| Formula | Space group | Case | Functional | Remark | Top optical phonon [cm-1] | experimental value |
|---|---|---|---|---|---|---|
| V2CSn MAX phase | P63/mmc | - | HSE06 hybrid DFT | without LO-TO splitting | 696 | - |
| InAl5AsSb5 | P3m1 | at 1.5 GPa | HSE06 hybrid DFT | without LO-TO splitting | 373 | - |
| ordered Ga1.5Al0.5NAs | P3m1 | - | PET-OMat-S (machine-learned potential) | without LO-TO splitting | 535 | - |
| CoSi2 | I4/mcm | - | DFT (PBEsol) | without LO-TO splitting | 435 | - |
| cesium hexabromotungstate(V) | R-3m | biaxially strained by +1.5% in the (0001) plane | DFT-LDA | without LO-TO splitting | 244 | - |
| TiAl3-type InPd3 | I4/mmm | at 5 GPa | r2SCAN meta-GGA | without LO-TO splitting | 214 | - |
| MgCrF6 | R-3 | - | PET-OMat-S (machine-learned potential) | without LO-TO splitting | 623 | - |
| cuprite (dicopper oxide) | - | biaxially strained by -1.5% in the (111) plane | r2SCAN meta-GGA | without LO-TO splitting | 665 | unstrained Cu2O (cuprite, Pn-3m): highest zone-centre phonon = 605 cm⁻¹ (single crystal, infrared reflectance with Kramers-Kronig transformation) |
| Cs2MgPbSe4 | I-42m | lattice fixed to that of Cs2MgPbTe4 | DFT (PBEsol) | without LO-TO splitting | 236 | - |
| GeNi3 | P63/mmc | +1.2% uniaxial deformation along [1-100] | DFT (PBEsol) | without LO-TO splitting | 307 | - |
| CaInLa2S | P4/mmm | - | HSE06 hybrid DFT | without LO-TO splitting | 390 | - |
| AgKO2 | C2/c | ε_biax = +1.5% in the (001) plane, all other strains zero | r2SCAN meta-GGA | without LO-TO splitting | 592 | - |
| C54 Al2Ru | - | ε_biax = +1% in the (100) plane, all other strains zero | rev-vdW-DF2 | without LO-TO splitting | 444 | - |
| FGdTe | P4/nmm | - | DFT (PBEsol) | without LO-TO splitting | 265 | - |
| Br4Cl2CsLiSn | C2 | biaxially strained by -1% in the (001) plane | r2SCAN meta-GGA | without LO-TO splitting | 297 | - |
| F7Li3Si | Cm | - | DFT (PBEsol) | without LO-TO splitting | 750 | - |
| CaCdVO4 | Cm | - | DFT (PBEsol) | without LO-TO splitting | 683 | - |
| ordered Ga0.5Al0.5Se | P-6m2 | - | rVV10 | without LO-TO splitting | 439 | - |
| barium dioxide | Cmcm | - | PET-OMat-S (machine-learned potential) | doubtful: it relaxed to a cell whose proportions differ from the given one's by over 8%; without LO-TO splitting | 850 | BaO2 (I4/mmm): highest zone-centre phonon = 843 cm⁻¹ (powder, Raman) |
| CdGeLi2Se2Te2 | Fmm2 | ε_biax = +2% in the (010) plane, all other strains zero | HSE06 hybrid DFT | without LO-TO splitting | 323 | - |
| LiNiRhTa | I-4m2 | - | DFT (PBEsol) | without LO-TO splitting | 494 | - |
| Co4NiPt | P6/mmm | - | r2SCAN meta-GGA | without LO-TO splitting | 292 | - |
| Al3Ga2InP6 | P3m1 | - | r2SCAN meta-GGA | without LO-TO splitting | 468 | - |
| GeNbTa | Fmmm | -2% uniaxial deformation along [001] | HSE06 hybrid DFT | without LO-TO splitting | 321 | - |